First-principles data

With LDA, we obtain for the $\mathrm{Al_{Ge}}$ defect in rhombohedral Ge$_3$Si$_3$N$_8$ in #146 (site fraction 1/6) an a of 9.354 Å, a lattice constant c of 5.734 Å, a doped-site bond distance d$_{avg}$, averaged over the 4 nearest neighbours of 1.837 Å and a relative variation of the volume per atom of 0.139 %.

With PBEsol, we obtain for rhombohedral Al$_2$Ti$_5$C$_3$ in #166 an a of 3.045 Å and a lattice constant c of 48.21 Å. In experiments on it, a = 3.064, c = 48.23 Å (powder, X-ray diffraction).

With PBEsol, we obtain for β-gallium sesquiselenide in #9 an a of 6.663 Å, a unit-cell parameter b of 11.66 Å and a lattice constant c of 6.654 Å. When Ga2Se3 (Cc) is measured, a = 6.66 Å (diffraction structure determination, on the paper's own axes).

Calculations on the $\mathrm{Sn_{In}}$ defect in trigonal InAs (indium monoarsenide) in #156 (site fraction 1/18) with PBEsol yield an a of 4.321 Å, a lattice constant c of 7.025 Å, a doped-site bond distance d$_{avg}$, averaged over the 4 nearest neighbours of 2.664 Å and a relative variation of the volume per atom of 0.578 %.

With r2SCAN, we obtain for hexagonal ZnScSi in #187 an a of 4.127 Å and a lattice constant c of 3.332 Å.

With PBE+D3(BJ), we obtain for the $\mathrm{Bi_{Ti}}$ defect in trigonal MoTiS$_2$Se$_2$ in #156 (site fraction 1/4) an a of 3.331 Å, a lattice constant c of 12.36 Å, a doped-site bond distance d$_{avg}$, averaged over the 6 nearest neighbours of 2.743 Å and a relative variation of the volume per atom of 4.321 %.

Calculations on the $\mathrm{C_{N}}$ defect (next to 3 In and 3 Sc) in trigonal InSc$_2$N$_3$ in #164 (site fraction 1/12) with PBEsol yield an a of 3.231 Å, a lattice constant c of 7.806 Å, a doped-site bond distance d$_{avg}$, averaged over the 6 nearest neighbours of 2.275 Å and a relative variation of the volume per atom of 0.909 %.

With PBE, we obtain for P substituting for C (next to 1 Si and 3 V) in VSiC2 in P3m1 (5.56% P) an a of 3.129 Å, a lattice constant c of 5.372 Å, a doped-site bond distance d$_{avg}$, averaged over the 4 nearest neighbours of 2.284 Å and a relative variation of the volume per atom of 2.238 %.

With PBEsol, we obtain for the $\mathrm{Mo_{Nb}}$ defect in ilmenite-type lithium metaniobate in #148 (site fraction 1/8) an a of 5.186 Å, a lattice constant c of 14.16 Å, a doped-site bond distance d$_{avg}$, averaged over the 6 nearest neighbours of 1.982 Å and a relative variation of the volume per atom of -0.444 %.

With r2SCAN, we obtain for the $\mathrm{Ge_{Al}}$ defect (4-fold site) in rhombohedral Al$_4$CuPt in #166 (site fraction 1/16) an a of 4.117 Å, a lattice constant c of 20.21 Å, a doped-site bond distance d$_{avg}$, averaged over the 4 nearest neighbours of 2.519 Å and a relative variation of the volume per atom of 0.032 %.

With PBE, we obtain for the $\mathrm{In_{Ge}}$ defect (site 2 of 3) in monoclinic SnGe$_5$Si$_2$ in #8 (doped with 5% indium) an a of 8.216 Å, a unit-cell parameter b of 8.250 Å, a lattice constant c of 7.099 Å, a doped-site bond distance d$_{avg}$, averaged over the 4 nearest neighbours of 2.648 Å and a relative variation of the volume per atom of 1.328 %.

With r2SCAN, we obtain for cubic Pt$_2$Th in #227 an a of 7.800 Å.

Calculations on hexagonal TiSiC$_2$ in #186 with PBE yield an a of 3.192 Å, a lattice constant c of 10.73 Å, a theoretical density of 3.507 g/cm^3, an average nearest-neighbor distance ⟨d$_{NN}$⟩ of 1.940 Å and a shortest interatomic distance of 1.912 Å.

With PBE, we obtain for tetragonal Hg$_2$TeSe in #115 an a of 4.573 Å and a lattice constant c of 6.442 Å.

Calculations on VWCo2Si2 in Pmc21 with PBEsol yield an a of 3.531 Å, a unit-cell parameter b of 6.814 Å, a lattice constant c of 5.972 Å, a theoretical density of 9.450 g/cm^3, an average nearest-neighbor distance ⟨d$_{NN}$⟩ of 2.319 Å and a shortest interatomic distance of 2.209 Å.

Calculations on Si substituting for Al in InAlO3 in P63/mmc (1 in 6) with PBE yield an a of 3.302 Å, a lattice constant c of 11.99 Å, a doped-site bond distance d$_{avg}$, averaged over the 5 nearest neighbours of 1.782 Å and a relative variation of the volume per atom of 0.770 %.

With PBE, we obtain for the $\mathrm{In_{Sn}}$ defect in rhombohedral Sn$_3$WS$_8$ in #166 (doped with 16.7% indium) an a of 7.519 Å, a lattice constant c of 17.92 Å, a doped-site bond distance d$_{avg}$, averaged over the 6 nearest neighbours of 2.697 Å and a relative variation of the volume per atom of 0.961 %.

With PBEsol, we obtain for orthorhombic Pt (platinum) in #63 an a of 2.725 Å, a unit-cell parameter b of 4.725 Å, a lattice constant c of 4.698 Å, a theoretical density of 21.43 g/cm^3, an average nearest-neighbor distance ⟨d$_{NN}$⟩ of 2.725 Å and an average distance d$_{avg}$ from Pt to the 12 nearest atoms of 2.777 Å. As measured, Pt (Fm-3m) has a density of 21.45 g/cm³ (pure).

Calculations on α-cristobalite germanium(IV) oxide with PBE yield an a of 5.094 Å, a lattice constant c of 7.298 Å, a theoretical density of 3.670 g/cm^3, an average nearest-neighbor distance ⟨d$_{NN}$⟩ of 1.766 Å and a shortest interatomic distance of 1.766 Å. In experiments on it, a = 4.99, c = 7.06 Å (α-cristobalite type). In experiments on GeO2 (α), the density is 6.239 g/cm³.

Calculations on the $\mathrm{C_{N}}$ defect (site 2 of 4) in monoclinic ZrHf$_6$N$_7$ in #12 (doped with 7.14% carbon) with PBE yield an a of 10.19 Å, a unit-cell parameter b of 4.550 Å, a lattice constant c of 7.196 Å, a doped-site bond distance d$_{avg}$, averaged over the 6 nearest neighbours of 2.259 Å and a relative variation of the volume per atom of 0.542 %.

Calculations on orthorhombic BiSbTe$_3$ in #71 with PBE yield an a of 4.557 Å, a unit-cell parameter b of 6.431 Å and a lattice constant c of 22.63 Å.

Calculations on the $\mathrm{Ni_{Cu}}$ defect in hexagonal CuSrP in #194 (doped with 25% nickel) with PBEsol yield an a of 4.006 Å, a lattice constant c of 8.561 Å, a doped-site bond distance d$_{avg}$, averaged over the 3 nearest neighbours of 2.313 Å and a relative variation of the volume per atom of -1.098 %.

Calculations on AuCu3-type Pd$_3$La with PBEsol yield an a of 4.155 Å, a theoretical density of 10.60 g/cm^3, an average nearest-neighbor distance ⟨d$_{NN}$⟩ of 2.938 Å and a shortest interatomic distance of 2.938 Å. Experimentally, it has a = 4.233 Å (ordered Cu3Au type).

Calculations on Sb substituting for Te (site 2 of 2) in Cd4SSeTe2 in R3m (1 in 8) with PBE yield an a of 4.460 Å, a lattice constant c of 44.36 Å, a doped-site bond distance d$_{avg}$, averaged over the 4 nearest neighbours of 2.781 Å and a relative variation of the volume per atom of -0.330 %.